Computed values

| compound | symmetry | case | theory | remark | result | experiment |
|---|---|---|---|---|---|---|
| MgGa2O4 | P4122 | no spin | r2SCAN+U | - | calculated band gap 3.68 eV | - |
| Rb2TeS2 | Imm2, #44 | - | HSE06 hybrid DFT | - | calculated direct gap Eg^dir 1.82 eV | - |
| Ra2GdBiO6 | P4/mmm | - | r2SCAN meta-GGA | - | theoretical density 8.96 g cm⁻³; energy above the lowest-energy combination of other phases 101 meV atom⁻¹; cohesive energy of the solid 5.10 eV atom⁻¹; DOS at the Fermi level 0.16 per eV per atom | - |
| Ba5Sn3 | I4/mcm, #140 | no spin | r2SCAN meta-GGA | - | theoretical density 4.90 g cm⁻³; cohesive energy of the solid 3.27 eV atom⁻¹; DOS at the Fermi level 0.21 per eV per atom | - |
| Cr2SeS2 | P1, #1 | - | r2SCAN meta-GGA | - | maximum on-site magnetic moment 2.74 Bohr magnetons; saturation magnetisation μ_0M_s 0.00 T; E(lowest non-FM order) − E(FM) -11 meV per magnetic atom | - |
| RbGd2MnO5 | P4/mbm, #127 | - | DFT (PBE) | - | magnetization M 1.11 μB per atom | - |
| BaSiB2O6 | P32, #145 | - | r2SCAN meta-GGA | - | magnetization M 0.00 μB per atom | - |
| Co5H | I4/m | - | DFT (PBE) | - | theoretical density 8.71 g cm⁻³; energy above the lowest-energy combination of other phases 40 meV atom⁻¹; cohesive energy of the solid 4.52 eV atom⁻¹; DOS at the Fermi level 1.07 per eV per atom | - |
| YPd2Pt | P4/mmm, #123 | - | r2SCAN meta-GGA | - | theoretical density 12.01 g cm⁻³; energy above the lowest-energy combination of other phases -4 meV atom⁻¹; cohesive energy of the solid 5.45 eV atom⁻¹; DOS at the Fermi level 0.48 per eV per atom | - |
| NaNiO2 | Imma | - | r2SCAN+U | - | V/N 9.7 Å³ per atom | NaNiO2 (C2/m): volume 9.98 Å³/atom (diffraction) |
| MgCd2PI3 | Pm, #6 | - | r2SCAN+rVV10 | - | magnetization M 0.00 μB per atom | - |
| WTeSe | Pm, #6 | - | HSE06 hybrid DFT | - | calculated direct gap Eg^dir 1.68 eV | - |
| cubic BaFeO3 | Pm-3m, #221 | - | r2SCAN+U | - | ΔHf -2.16 eV atom⁻¹ | - |
| RbCrCl2 | P4/mmm, #123 | - | r2SCAN meta-GGA | - | V/N 33.1 Å³ per atom | - |
| CsMnScSe3 | Cmcm | - | HSE06 hybrid DFT | - | calculated band gap 2.56 eV | - |
| PtSnBr6 | R-3, #148 | - | rev-vdW-DF2 | - | theoretical density 5.64 g cm⁻³; energy above the lowest-energy combination of other phases 58 meV atom⁻¹ | - |
| titanium(III) oxyfluoride | Pmn21, #31 | double counting: following, kelvin: 600 | PBEsol+DMFT at 600 K | - | magnetic-ion contribution to the states at the poorer edge of the DMFT gap (0 if there is no gap or a wide band sets it) 93 % | - |
| ordered Cs0.5Na0.5Co2As2 | P4/mmm, #123 | - | DFT (PBEsol) | - | calculated band gap 0.00 eV | - |
| CsVMnAs2 | Cccm, #66 | - | r2SCAN+rVV10 | - | theoretical density 4.97 g cm⁻³; energy above the lowest-energy combination of other phases 31 meV atom⁻¹; cohesive energy of the solid 3.70 eV atom⁻¹ | - |
| Ba2LuBiO6 | C2/m | - | r2SCAN meta-GGA | - | ΔHf -2.68 eV atom⁻¹ | - |
| CsAuF4 | Pm-3m | - | G0W0@r2SCAN (with r2SCAN's spin-orbit coupling added) | - | minimum vertical band gap from one-shot GW with spin-orbit coupling 7.75 eV; calculated energy of the minimum direct gap above Eg in G₀W₀ with SO coupling 0.00 eV | - |
| TmCuTeS | P21/c, #14 | - | r2SCAN meta-GGA | 4f moments left out | magnetization M 0.00 μB per atom | - |
| Ca5Pt2Al | I4/mcm, #140 | - | r2SCAN meta-GGA | - | magnetization M 0.00 μB per atom | - |
| MnV2O7 | P-1, #2 | - | r2SCAN+U | - | ΔHf -2.12 eV atom⁻¹ | - |
| (CO2)(Br2) | P21/c | - | r2SCAN+rVV10 | - | ΔHf -0.78 eV atom⁻¹ | - |
| Li5Fe3O8 | C2/m, #12 | - | r2SCAN+U | the magnetic order is undecided | maximum on-site magnetic moment 3.94 Bohr magnetons; saturation magnetisation μ_0M_s 0.25 T; E(lowest non-FM order) − E(FM) -4 meV per magnetic atom | - |
| chalcopyrite-type NaPN2 | - | - | r2SCAN meta-GGA | - | ΔHf -0.80 eV atom⁻¹ | - |
| LiMnAlSb2 | P-4m2, #115 | - | r2SCAN linear response, Monte Carlo | - | Néel temperature from linear-response theory 297 K | - |
| Au2TeS | Pmn21 | - | DD-r2SCANH with spin-orbit coupling | - | calculated band gap 0.96 eV | - |
| YFe5 | P6/mmm, #191 | - | DFT (PBE) | - | magnetization M 1.60 μB per atom | - |
| Bi2ThO3F4 | P63/mmc, #194 | - | r2SCAN meta-GGA | - | V/N 14.3 Å³ per atom | - |
| BaPbLaFeO6 | P-1 | - | r2SCAN+U | - | ΔHf -2.38 eV atom⁻¹ | - |